First-principles data

Formula; Space group; System; measured; Theory; Remark; Result
MgGe₂O₅; P-1, No. 2; -; -; DFT-r2SCAN; -; "average phonon frequency of the Mg atoms 304 cm-1; average phonon frequency of the Ge atoms 291 cm-1; average phonon frequency of the O atoms 505 cm-1"
orthorhombic BaF₂; Pnma, No. 62; -; BaF2 (fluorite, Fm-3m): highest zone-centre phonon 240.9 cm⁻¹ (single crystal, 300 K, Raman spectroscopy); DFT-r2SCAN; without LO-TO splitting; highest Γ-point phonon frequency 337 cm-1
BaMg₃Sn₂; C2/m, No. 12; -; -; DFT-r2SCAN; -; "RMS atomic displacement (Sn, a axis, 298 K) 0.104 Å; rms displacement of Sn along the b axis at 298 K 0.105 Å; u_rms,∥c(Sn, 298 K) 0.108 Å"
Ba2CuWO6; I4/mmm; -; -; DFT-r2SCAN; -; "minimum W–O interatomic distance 1.91 Å; minimum Cu–O interatomic distance 1.99 Å; minimum Ba–O interatomic distance 2.78 Å"
tetragonal CsAuI₃ perovskite; -; -; -; HSE06 + spin-orbit coupling; -; "thermoelectric power of the undoped crystal at 600 K -25 μV K⁻¹; thermoelectric power of the undoped crystal at 900 K -25 μV K⁻¹"
SnC₂O₄; C2/c, No. 15; -; -; r2SCAN+rVV10; -; "percent change in lattice parameter a per 1% change in volume 0.17; Δb/b (%) per 1% ΔV/V 0.58; percent change in lattice parameter c per 1% change in volume 0.37"
BaScSe₂F; P4/mmm, No. 123; -; -; HSE06 + spin-orbit coupling; -; ratio of electrical conductivity to relaxation time at 900 K without doping 6.3e-05 ×10¹⁸ per Ω m s
CuCdAlS₃; Cm, No. 8; -; -; r2SCAN + spin-orbit coupling; The undoped crystal's own electrons and holes change the coefficient by 10 μV/K or more up to 10¹⁸ per cm³ at 900 K, and the second set's often at heavier doping and lower temperature too. Those values hang on the gap, and on giving electrons and holes the same relaxation time. r2SCAN usually makes a gap too narrow. HSE06 gives these bands a gap of 1.93 eV; "intrinsic carrier concentration ni at T = 600 K 1.6e+15 cm⁻³; intrinsic carrier concentration ni at T = 900 K 9.2e+16 cm⁻³"
TiRhPdCu; Pmmm, No. 47; -; -; DFT-r2SCAN; -; "Drude plasma frequency in the a direction 2.4 eV; ħω_p,b 2.7 eV; plasma frequency ωp along c 3.1 eV"
AgScMo2O8; P-3m1; electrons; -; HSE06 + spin-orbit coupling; -; "thermopower at 900 K for a doping level of 1e+18 cm⁻³ -822 μV K⁻¹; thermopower at 900 K for a doping level of 1e+19 cm⁻³ -623 μV K⁻¹; thermopower at 900 K for a doping level of 1e+20 cm⁻³ -425 μV K⁻¹; thermopower at 900 K for a doping level of 1e+21 cm⁻³ -226 μV K⁻¹"
BaTb₂NiO₅; Immm, No. 71; -; -; r2SCAN+U; -; cV(298 K) 0.317 J/g·K
Ba(BrO3)2; Fdd2; -; -; DFT-r2SCAN; -; "avg. on-site spring constant k of Ba 87 N/m; avg. on-site spring constant k of Br 655 N/m; avg. on-site spring constant k of O 221 N/m"